Simulation summary

Formula & Symmetry & observed & Method & Result \\
\hline
MoRuGe & Pnma, no. 62 & - & DFT-r2SCAN & elastic shear modulus 95 GPa; tensile modulus 249 GPa \\
GdHO & Pnma, no. 62 & - & DFT-PBE & magnetic moment per atom 0.00 Bohr magnetons per atom \\
Ca$_{2}$ScSbO$_{6}$ & C2/m, no. 12 & - & r2SCANh & calculated E$_{gap}$ 5.40 eV \\
Li$_{3}$ScO$_{3}$ & Pm$\bar{3}$m, no. 221 & - & r2SCAN+rVV10 & magnetic moment per atom 0.00 Bohr magnetons per atom \\
elpasolite Cs2NaLaF6 & - & - & DFT-HSE06 & calculated minimum vertical gap between the valence and conduction bands 8.97 eV \\
Pb2MgWO6 & R3 & - & DFT-HSE06 & calculated minimum vertical gap between the valence and conduction bands 4.07 eV \\
K$_{2}$AgBi & I4/mmm, no. 139 & - & DFT-PBE & crystallographic density D$_{x}$ 3.69 g/cm3; energy relative to competing phases 133 meV per atom; E$_{coh}$ 1.91 eV/atom; electronic DOS g(E$_{F}$) 0.03 per eV per atom \\
K$_{2}$NaAlH$_{5}$ & Pmm2, no. 25 & - & DFT-r2SCAN & crystallographic density D$_{x}$ 1.66 g/cm3; energy relative to competing phases 31 meV per atom; E$_{coh}$ 2.29 eV/atom \\
Ra$_{2}$GdBiO$_{6}$ & P6$_{3}$mc, no. 186 & - & DFT-r2SCAN & mass of O$_{2}$ liberated in step 1 per unit mass of starting material 1.7 % \\
TaNSe & P4/nmm, no. 129 & - & r2SCAN+rVV10 & ΔE$_{f}$ -0.99 eV/atom \\
UNpWB$_{6}$ & Pbam, no. 55 & - & DFT-r2SCAN & volume 10.9 Å³ per atom \\
EuCdPb & P63mc & - & DFT-r2SCAN & magnetic moment per atom 2.34 Bohr magnetons per atom \\
BaCo$_{4}$O$_{8}$ & R$\bar{3}$, no. 148 & - & r2SCAN+U & calculated E$_{gap}$ 1.56 eV \\
Ti3ZnGa2Al4 & Cmmm & - & DFT-r2SCAN & volume 15.3 Å³ per atom \\
Na2ZrO3 & C2/m & Na2ZrO3 (C2/c): density = 4 g/cm³ & r2SCAN+rVV10 & crystallographic density D$_{x}$ 4.18 g/cm3; energy relative to competing phases -173 meV per atom; E$_{coh}$ 5.65 eV/atom \\
PtSnBr6 & R3 & - & r2SCAN+rVV10 & volume 30.5 Å³ per atom \\
Rb$_{2}$ScCrF$_{6}$ & I4/mmm, no. 139 & - & r2SCAN+U & crystallographic density D$_{x}$ 3.71 g/cm3 \\
TlAtF$_{6}$ & Cmme, no. 67 & - & G0W0 with spin-orbit coupling & calculated E$_{gap}$ 4.69 eV \\
LiZrRuH6 & F-43m & - & DFT-r2SCAN & magnetic moment per atom 0.06 Bohr magnetons per atom \\
Nb$_{2}$RhC & P6$_{3}$/mmc, no. 194 & - & DFT-r2SCAN & ΔE$_{f}$ -0.50 eV/atom \\
Mn9Al & C2221 & - & DFT-r2SCAN & volume 13.9 Å³ per atom \\
wurtzite LiF & - & - & DFT-HSE06 & magnetic moment per atom 0.00 Bohr magnetons per atom \\
ScRuSn & P-62m & - & DFT-r2SCAN & ΔE$_{f}$ -0.57 eV/atom \\
tetragonal ZrOS & P4/nmm, no. 129 & - & DFT-HSE06 & HSE06 bulk modulus 186 GPa; modulus of rigidity from HSE06 99 GPa; Young's modulus calculated with HSE06 251 GPa \\
AgBiCr2O8 & I-4 & volume = 12.94 Å³/atom (diffraction) & DFT-r2SCAN & volume 12.4 Å³ per atom \\
LiOH·H2O & Pm & - & DFT-r2SCAN & magnetic moment per atom 0.00 Bohr magnetons per atom \\
P$_{3}$O$_{4}$F$_{5}$ & P1, no. 1 & - & r2SCAN+D4 & volume 14.2 Å³ per atom \\
nordenskiöldine (CaSn(BO$_{3}$)$_{2}$) & - & volume = 10.96 Å³/atom (diffraction) & DFT-r2SCAN & volume 11.0 Å³ per atom \\
Rb$_{2}$TlCrSe$_{3}$ & Ama2, no. 40 & - & DFT-PBE & ΔE$_{f}$ -0.74 eV/atom \\
Be$_{2}$AlNbN$_{4}$ & I$\bar{4}$, no. 82 & - & DFT-r2SCAN & crystallographic density D$_{x}$ 4.09 g/cm3; energy relative to competing phases 89 meV per atom; E$_{coh}$ 5.78 eV/atom \\
Tl$_{2}$CuBeF$_{6}$ & C2/c, no. 15 & - & DFT-r2SCAN & crystallographic density D$_{x}$ 6.35 g/cm3; E$_{coh}$ 4.11 eV/atom \\
Ag$_{2}$Se & P2$_{1}$/c, no. 14 & Ag2Se (P212121): formation enthalpy = -9 kcal/mol (298 K) & DFT-r2SCAN & ΔE$_{f}$ -0.12 eV/atom \\